DFT results

DFT-r2SCAN gives Pt2Ru2GeSi3 (Pm) (+1.5% biaxial strain in the (001) plane) a unit-cell parameter a of 5.754 Å, a unit cell dimension b of 3.248 Å, a c-axis length of 6.311 Å, a crystal density of 10.55 g/cm³, a nearest-neighbor distance averaged over all atoms of 2.435 Å and a shortest bond length from Si to its first coordination sphere of 2.421 Å.

PET-OMat-S (machine-learned potential) gives Al2GaNP2 (P3m1) a volume per atom of 18 Å³/atom.

DFT-PBEsol predicts that Mg₅In (P-62m) ((0001)-plane biaxial strain: +0.8%) has a theoretical energy gap of 0.0 eV.

PET-OMat-S (machine-learned potential) predicts that VNiCu (Imm2) (uniaxial strain ∥ [001]: -3%) has a total energy per atom referenced to zero strain of 8.354 meV atom⁻¹ and a uniaxial stress σ (positive in tension) of -8.209 GPa.

DFT (LDA) gives SnZnTe₂ (P-6m2) a D(E) averaged from about 0.2 eV below to about 0.2 eV above E_F of 0.228 states/eV per atom.

vdW-DF2 gives ε-titanium dihydride ((001)-plane biaxial strain: +0.8%) a min. optical phonon freq. at Γ (imag. as negative) of 969.0 1/cm.

RPBE predicts that IrRhAl (P3m1) has a D(E) averaged from about 0.2 eV below to about 0.2 eV above E_F of 0.853 states/eV per atom and a mean Fermi speed of 3.436 10⁵ m/s.

DFT-PBE predicts that WVO4 (Pmma) (+1% uniaxial strain along [100], other dimensions held) has a magnetic moment of 0.2 μB/atom.

DFT-PBE predicts that LaNi₁₂Zn (Fm-3c) has a volume per atom of 13 Å³/atom.

GW (G₀W₀@LDA) predicts that CsCl-type cesium iodide (-3.6% biaxial strain in (110), no Poisson relaxation) has a theoretical energy gap of 5.6 eV. Measurements on unstrained CsI (Pm-3m) find a band gap of 6.37 eV.

DFT-HSE06 gives Sr₃Sn₂O₇ (I4/mmm) a theoretical energy gap of 3.9 eV.

DFT-PBE gives ordered Sn₀.₂₅Si₀.₂₅Ge₀.₅ (R3m) a volume per atom of 26 Å³/atom.

revTPSS gives WTeMoO₉ (P2/m) (remark: doubtful: the gap is so narrow that the bands may be inverted) an electron effective mass of 0.21 mₑ.

DFT-PBE predicts that Ba₂LaNbO₆ (C2/m) (uniaxial strain ∥ [001]: -1.5%) has a volume per atom of 16 Å³/atom. In the lab, unstrained Ba2LaNbO6 (C2/m) shows a volume of 16.10 Å³/atom (diffraction).

DFT-PBE predicts that CSi7 (I-42m) has a volume per atom of 17 Å³/atom.

DFT-PBE predicts that SnGeO4 (I41/a) has a volume per atom of 11 Å³/atom.